Computed values

- Na2SnI3Cl (Amm2): GGA-PBEsol hole conductivity effective mass (directional harmonic mean) 1.107 m_0, shear modulus (VRH average) 7.04 GPa, Young's modulus (Voigt–Reuss–Hill average) 17.87 GPa, frequency of the highest optical mode at Γ in the computed cell 170.3 1/cm, excess enthalpy over a mechanical mixture of Cmmm Na2SnI4 and Cmmm Na2SnCl4 12.18 meV per atom, ν (Hill average) 0.270
- barium tungsten oxide (Ba3W2O9) (R-3c), Hf at the Ba position, 1 of 6 replaced: BEEF-vdW (remark: doubtful: it includes the strain energy of another functional's geometry) ΔE_sub 3.61 eV
- beta-BiFeO3 (Pnma), (100) surface, 8.3 Å film: GGA-PBEsol (remark: not the ground state; doubtful) surface energy per unit area 0.63 J m-2
- GeTe (P21): rVV10 shear modulus (VRH average) 14.07 GPa, Young's modulus (Voigt–Reuss–Hill average) 36.21 GPa, ν (Hill average) 0.286 [experiment: GeTe (R3m): shear modulus 23.4 GPa (ultrasonic pulse-echo time of flight), Poisson's ratio 0.27 (resonant ultrasound spectroscopy at room temperature); GeTe (rhombohedral, R3m): Young's modulus 58.5 GPa (ceramic, 300 K, derived from ultrasonic sound velocities)]